Q: What does DFT-PBE give for an arsenic atom occupying a sulfur lattice site (As_S) (site 2 of 2) in Mg3S2Se in No. 156 (1 in 8) (remark: doubtful)?
A: The net μ_spin per cell is 1 μB.

Task: estimate the DFT-PBE result for the (111) surface plane of W (12.9 Å film).
Answer: DOS near E_F (about ±0.2 eV) 0.624 states/eV per atom

Task: estimate the DFT-PBE result for TaMoN2 in P-3m1.
Answer: DOS near E_F (about ±0.4 eV) 0.423 states/eV per atom

Q: What does PET-OMat-S (machine-learned potential) give for an ultrathin sheet of Bi3SbO4Br4 (remark: doubtful: the cell and its end members may not have kept one structure)?
A: The alloy formation energy referenced to the corresponding BiOBr and SbOBr sheets is -6.085 meV atom⁻¹.

Task: estimate the r2SCAN+D3(BJ) result for the (11-20) surface of Ga2GeTe in R3m (4.2 Å film).
Answer: electron affinity 3.8 eV

Q: What does PET-MAD-S 1.6 (machine-learned potential) give for the (10-10) surface of w-BN in P63mc (6.6 Å film)?
A: The E_surf is -0.5 J/m².

Q: What does HSE06@PBE give for the (110) surface plane of ordered Ge0.5Si0.5O2 in No. 20 (5.1 Å film)?
A: The electron affinity is 3.7 eV.

Q: What does revPBE give for the (100) surface plane of TaNiAl2 in No. 119 (7.5 Å film)?
A: The DOS near E_F (about ±0.2 eV) is 0.763 states/eV per atom.

Experiment gives ZrSi2 (Cmcm) a work function of 3.95 eV.
Q: What does DFT (LDA) give for the (110) surface plane of ZrSi2 in No. 63 (7.1 Å film)?
A: The vacuum work function is 3.4 eV.

Q: What does PET-OMat-S (machine-learned potential) give for Pd5Pt3Se8 in P1?
A: The Hill shear modulus is 26.27 GPa, the polycrystalline Young's modulus (Hill) is 72.67 GPa, the Γ-point frequency of the computational cell's topmost phonon branch is 255.7 cm^-1 and the ΔH_mix relative to PdSe (P42/m) and PtSe (P42/m) is -1.689 meV atom⁻¹.

Experimentally, LiCrS2 (P-3m1) has an ordered moment of 2.26 μB (for Cr, powder neutron diffraction).
Task: estimate the DFT-r2SCAN result for LiCrS2 in No. 12.
Answer: maximum spin magnetic moment on a single atom 2.747 μB

Task: estimate the DFT-r2SCAN result for the (110) surface plane of TiRhCoAl in No. 99 (6.4 Å film).
Answer: DOS near E_F (about ±0.2 eV) 0.466 states/eV per atom

Q: What does HSE06@PBE give for a nitrogen atom occupying an oxygen lattice site (N_O) (next to 2 Al and 2 In) in InAlO3 in No. 155 (1 in 24)?
A: The calculated largest energy gap near the Fermi level is 2.153 eV, the calculated highest occupied to lowest unoccupied eigenvalue gap is 2.153 eV, the net μ_spin per cell is 1 μB and the maximum spin magnetic moment on a single atom is 0.250 μB.

Task: estimate the DFT-PBEsol result for a neutral vacant zinc site (Va_Zn) (next to 1 S and 3 Se) in ordered ZnS0.5Se0.5 in No. 160 (28-atom cell).
Answer: average outward displacement of the defect's nearest neighbors -0.182 Å and largest host-atom relaxation distance 0.221 Å

In the lab, FeSe2 (Pnnm) shows a = 4.804, b = 5.784, c = 3.586 Å (diffraction, on the paper's own axes) and a density of 7.21 g/cm³ (ferroselite).
Task: estimate the DFT-r2SCAN result for marcasite-type FeSe2 (remark: doubtful).
Answer: a-axis lattice constant 4.782 Å, b-axis lattice constant 5.759 Å, c lattice constant 3.583 Å, crystal density 7.196 g/cm³, mean nearest-neighbour distance 2.361 Å and minimum interatomic distance 2.361 Å

Task: estimate the DFT-r2SCAN result for Ba4F4BrClI2 in No. 107 (remark: doubtful).
Answer: hole effective mass (harmonic mean over directions) 1.304 m_0

Q: What does DFT-HSE06 give for a neutral vacant selenium site (Va_Se) in a sheet of GaSe (36-atom cell) (remark: doubtful)?
A: The E_vac − E_VBM is 5.9 eV.

Q: What does DFT-PBEsol give for PdNiSi2 in No. 59?
A: The DOS near E_F (about ±0.2 eV) is 0.273 states/eV per atom.

Q: What does PET-MAD-S 1.6 (machine-learned potential) give for the (010) surface plane of ordered W0.5Mo0.5 in No. 65 (6.7 Å film)?
A: The E_surf is 3.3 J/m².

Q: What does PBE+D3(BJ) give for the (111) surface plane of cubic Ag2O in No. 224 (10.9 Å film)?
A: The electron affinity is 4.5 eV.

Q: What does DFT-PBE give for ordered SnSe0.5S1.5 in No. 166?
A: The formation energy is -0.4 eV/atom.

Q: What does DFT-PBE give for the (11-20) surface of PbSb2O6-type CaSb2O6 in P-31m (10.5 Å film) (remark: doubtful: it includes the strain energy of another functional's geometry)?
A: The E_surf is 1.3 J/m².

Task: estimate the DFT (LDA) result for CsKGeF6 in No. 156 (remark: doubtful: it relaxed to a cell whose proportions differ from the given one's by over 8%).
Answer: formation energy -3.0 eV/atom

Task: estimate the DFT-PBE result for MoReS2Te2 in Imm2.
Answer: a-axis lattice constant 7.067 Å, b-axis lattice constant 7.366 Å and c lattice constant 10.33 Å

Task: estimate the DFT-PBEsol result for the (100) surface of Na3VO4 in I-42m (5.0 Å film).
Answer: E_vac − E_VBM 4.6 eV

Q: What does DFT-PBEsol give for TiAs in No. 194?
A: The DOS near E_F (about ±0.4 eV) is 0.500 states/eV per atom.

Q: What does DFT-PBEsol give for neutral interstitial hydrogen (H_i) in PdTeSe in No. 156 (27-atom cell, from the pure elements)?
A: The formation energy is 0.7 eV.

Q: What does HSE06@PBE give for a (110) thin film of ordered Mg0.5Zn0.5O (about 8 Å thick ({100} on the underlying cubic axes), with Sn for the outermost Zn)?
A: The electron affinity is 2.6 eV.

Experimentally, In0.5Al0.5P (alloy, F-43m) has a smallest direct gap of 2.69 eV (film, 5 K).
Q: What does PBE+D3(BJ) give for the (11-20) surface plane of CuPt-type In0.5Al0.5P (6.0 Å film)?
A: The calculated bandgap is 0.6 eV.

Task: estimate the PBEsol+D3(BJ) result for hexagonal GaTe in P63/mmc (remark: doubtful).
Answer: DOS near E_F (about ±0.2 eV) 0.016 states/eV per atom

Task: estimate the DFT-PBEsol result for the (10-10) surface plane of rhombohedral AlF3 (7.1 Å film).
Answer: mean nearest-neighbour distance 1.726 Å, vertical distance between the film's topmost and bottommost nuclei 8.321 Å and minimum interatomic distance 1.638 Å

Task: estimate the DFT-PBEsol result for the (010) surface plane of NiTi martensite (11.9 Å film).
Answer: vacuum work function 4.3 eV